At the r2SCAN level, rhombohedral Ag₃Au₃O₄ in R3̄m shows a mean atomic volume of 16.6 Å³ per atom. At the HSE06 level, Zn4SSePo2 in I-42m (+1% uniaxial strain along [110]) shows a unit-cell edge length a of 5.984 Å, a unit-cell parameter c of 11.85 Å, a D_calc of 6.190 g/cm³, a mean NN distance of 2.499 Å, a shortest Se nearest-neighbour distance of 2.534 Å and a longest Se bond length in the first coordination shell of 2.546 Å. According to LDA, VCo in Pm-3m (+3% uniaxial strain along [111]) has an average DOS within approximately ±0.2 eV of the Fermi level of 1.490 states/eV per atom, an average electron speed at the Fermi level of 2.388 10⁵ m/s, a spin polarization ratio near the Fermi energy of 29.37 %, a largest on-site spin moment of 1.064 μ_B, a magnetocrystalline anisotropy K per atom (K > 0 for an easy axis) of 0.000 meV/atom and a K_MCA (> 0 for an easy axis) of 0.000 MJ/m³. According to HSE06, FeAl in Pm-3m (+1% uniaxial strain along [110]) (remark: doubtful: the cells may be in different spin or electronic states, so their differences needn't come from the stated change) has an average DOS within approximately ±0.2 eV of the Fermi level of 0.258 states/eV per atom, a spin polarization ratio near the Fermi energy of -8.24 % and a largest on-site spin moment of 1.194 μ_B. In the lab, unstrained FeAl (Pm-3m) shows an ordered moment of 0 μB (for Fe). According to rVV10, monoclinic Ti₂MoTe₆ in C2/m (remark: doubtful) has an average DOS within approximately ±0.2 eV of the Fermi level of 0.691 states/eV per atom. At the LDA level, tetragonal SrMgAl₃ in I4̄m2 shows a mean atomic volume of 22.3 Å³ per atom. According to r2SCAN, rhombohedral Sc₄Ag₂LiAl in R3̄m has a mean atomic volume of 20.1 Å³ per atom. According to SCAN, orthorhombic HfTa₂C in Cmmm has a computed VBM–CBM gap of 0.00 eV. At the PBEsol level, monoclinic Cs₂Au₂SeS₅ in C2 shows a conduction-band effective mass of 0.50 m_0. According to OFR2, trigonal Ta₆PdSn in P3 (remark: doubtful: the average over energy may be far from the value at the Fermi level itself, and can even change the other way) has an average DOS within approximately ±0.4 eV of the Fermi level of 1.001 states/eV per atom. At the HSE06 level, monoclinic beryllium diphosphide in P2₁/c shows a computed minimum direct band gap of 1.806 eV. According to rigid-ion Morse (force field), MgZn5O6 in C222 (+1.6% biaxial strain in the (010) plane) has a strain energy Es of 1.316 meV/atom and a direction-averaged in-plane stress σip (positive for tension) of 1.066 GPa. At the r2SCAN level, rutile vanadium(IV) oxide in P4₂/mnm shows a D_calc of 4.721 g/cm³, a mean NN distance of 1.910 Å, a unit-cell edge length a of 4.540 Å, a unit-cell parameter c of 2.830 Å and a mean bond length between the V site and its 6 nearest neighbours of 1.916 Å. Measurements on it find a density of 4.65 g/cm³ (C4 (rutile type)) and a = 4.549 Å (tetragonal). At the HSE06 level, rhombohedral NiPbH₆ in R3̄m (under biaxial strain of -2.4% in the (101̄0) plane) shows a computed VBM–CBM gap of 2.93 eV. According to HSE06, orthorhombic Bi₃Sb₂Se in Immm has a mean atomic volume of 30.4 Å³ per atom. According to G0W0+BSE, cubic sulfur(VI) fluoride in Im3̄m (P = 6 GPa) has a binding energy Eb of the lowest-energy direct exciton of 4.107 eV, an energy of the lowest optically active exciton of 11.05 eV and a BSE refractive index at 589 nm of 1.373.